According to PBE, Al3NPAs (P3m1) (-1.5% uniaxial strain along [0001]) has a theoretical E_gap of 0.00 eV.

According to PET-MAD-S 1.6 (machine-learned potential), GaAlP2 (Cm) has an average volume per atom of 20.4 Å³/atom.

At the PBE level, AgCsO (I4/mmm, tetragonal) (-1% (001) biaxial strain) shows an average volume per atom of 28.1 Å³/atom. Measurements on unstrained AgCsO (I4/mmm) find a volume of 26.96 Å³/atom (diffraction).

At the PBEsol level, Ca2NBr (R-3m, rhombohedral) shows a minimum optical phonon frequency ω_min at the Γ point (imaginary modes negative) of 96.90 1/cm, an average ε_∞ of 5.096, a directionally averaged long-wavelength refractive index of 2.257 and a double refraction (n_e − n_o) of -0.031.

At the PBEsol level, SnIn2Ag2Sb (P-4m2, tetragonal) shows a crystallographic density D_x of 7.767 g/cm³, a mean nearest-neighbour (NN) spacing of 2.872 Å, an a of 4.707 Å, a lattice parameter c of 6.618 Å and an Ag-site bond length averaged over the 8 nearest neighbours of 2.877 Å.

At the PBEsol level, AgNaClBr (R3m, rhombohedral) (+1.5% (0001) biaxial strain) shows a strain energy of 1.217 meV/atom and a mean biaxial stress (tension positive) of 0.629 GPa.

According to EAM (force field), NiPd5Co10 (Pm, monoclinic) has an average volume per atom of 12.4 Å³/atom.

According to PBEsol, a 2D form of CrOBr (biaxially strained in plane by -1.5%) has an EA of 4.61 eV.

At the PBE level, ZnPt3 (Pm-3m, cubic) (in the Pt3Sn lattice) shows a bulk modulus B of 112 GPa.

According to PBE, Ni5Pd2IrSi8 (Pm, monoclinic) (-0.75% [100] uniaxial strain) has an a of 5.282 Å, a unit-cell parameter b of 3.422 Å, a lattice parameter c of 11.73 Å, a crystallographic density D_x of 7.233 g/cm³, a mean nearest-neighbour (NN) spacing of 2.334 Å and a smallest first-neighbour distance of iridium of 2.397 Å.

At the PBEsol level, trigonal Mg3Sb2 (+0.8% [0001] uniaxial strain) (remark: without LO-TO splitting) shows a highest-frequency Γ mode without LO–TO splitting of 245 1/cm.

At the BLYP level, ZrTiSi2 (P21/m) (remark: doubtful: it includes the strain energy of another functional's geometry) shows a formation energy per atom of -0.57 eV atom⁻¹.

According to LDA, AlIn2As2Sb (Imm2, orthorhombic) (-2% [001] uniaxial strain) has a minimum optical phonon frequency ω_min at the Γ point (imaginary modes negative) of 45.83 1/cm.

At the PBEsol level, HfTiCN (P4/mmm, tetragonal) shows a minimum optical phonon frequency ω_min at the Γ point (imaginary modes negative) of 224.0 1/cm.

According to PBEsol, AlGa3P2As2 (P-4m2, tetragonal) has a bulk modulus B of 77 GPa.

According to SevenNet-l3i5 (machine-learned potential), Pd2CoRh (C2/m, monoclinic) has a Voigt–Reuss–Hill shear modulus of 66.61 GPa, a Young's modulus E in the Hill approximation of 179.5 GPa, a ν (Hill average) of 0.348, a polycrystalline longitudinal sound velocity of 5.122 km/s, a shear sound speed (polycrystalline) of 2.475 km/s and an elastic Debye temperature θ_D of 341.2 K.

At the PBEsol level, Hf2W3N5 (R-3m) (on the lattice of Hf2Nb3N5) (remark: doubtful) shows a DOS within ~0.2 eV of E_F of 0.453 states/eV per atom.

At the HSE03 level, InMnO3 (P63/mmc) (spins ferromagnetic) shows a largest on-site spin moment of 3.311 μB. In experiments on InMnO3 (P63cm), the ordered moment is 3.25 μB (for Mn, at 1.5 K, by neutron diffraction, on a powder).

According to MACE-MPA-0 (machine-learned potential), Zr2SrBaO6 (Pmm2, orthorhombic) (+1.5% [001] uniaxial strain) has an average volume per atom of 15.3 Å³/atom.

At the PBE+D2 level, SnAgN (P63mc, hexagonal) (remark: doubtful: it includes the strain energy of another functional's geometry) shows a formation energy per atom of 0.29 eV atom⁻¹.

According to r2SCAN, α-WB (I41/amd, tetragonal) (-3% [001] uniaxial strain) has a DOS within ~0.2 eV of E_F of 0.282 states/eV per atom, a strain energy of 15.73 meV/atom and a uniaxial stress σ (positive in tension) of -16.50 GPa.

According to vdW-DF-cx, Ni3PtCo3W (P-4m2, tetragonal) has a net magnetic moment μ of 0.39 μB/atom.

According to r2SCAN, Mn2BiAgO6 (Cmmm, orthorhombic) has a net magnetic moment μ of 0.60 μB/atom.

At the PET-MAD-S 1.6+D3(BJ) (machine-learned potential) level, MgCdZn2Se4 (Pm) shows a bulk modulus B of 56 GPa.

At the PBE level, Al2GaSb3 (P3m1, trigonal) shows an average volume per atom of 30.2 Å³/atom.

At the optB88-vdW level, Sn2Cu5Ag (Pm, monoclinic) (-1% (010) biaxial strain) (remark: doubtful) shows a DOS within ~0.2 eV of E_F of 0.270 states/eV per atom.

According to PBEsol, Ge3Si3N8 (Pm, monoclinic) (+1.5% axial strain along [100] at fixed cross-section) (remark: doubtful) has a reciprocal of the direction-averaged inverse hole effective mass of 1.465 m0 and a strain energy of 2.598 meV/atom.

At the PBEsol level, Sc2Pd2Pb (P4/mbm) shows an average volume per atom of 19.0 Å³/atom.

At the r2SCAN level, Mg2GaVP4 (I-4) (+2% biaxial strain in the (100) plane, other dimensions held) shows a strain energy of 7.942 meV/atom and a mean biaxial stress (tension positive) of 2.778 GPa.

At the PET-MAD-S 1.6 (machine-learned potential) level, a 2D form of ZrS2 shows a minimum optical phonon frequency ω_min at the Γ point (imaginary modes negative) of 164.5 1/cm.

According to PBEsol, Ni4Pt4Ge3Si5 (Pm, monoclinic) (+2.4% [010] uniaxial strain) has an a of 5.360 Å, a unit-cell parameter b of 3.584 Å, a lattice parameter c of 11.62 Å, a crystallographic density D_x of 10.22 g/cm³, a mean nearest-neighbour (NN) spacing of 2.358 Å and a smallest first-neighbour distance of nickel of 2.295 Å.

According to PBEsol, Ru2CuAl6 (C2/m) (+1.5% shear strain between [010] and [100]) (remark: doubtful) has a τ_shear of 1.998 GPa.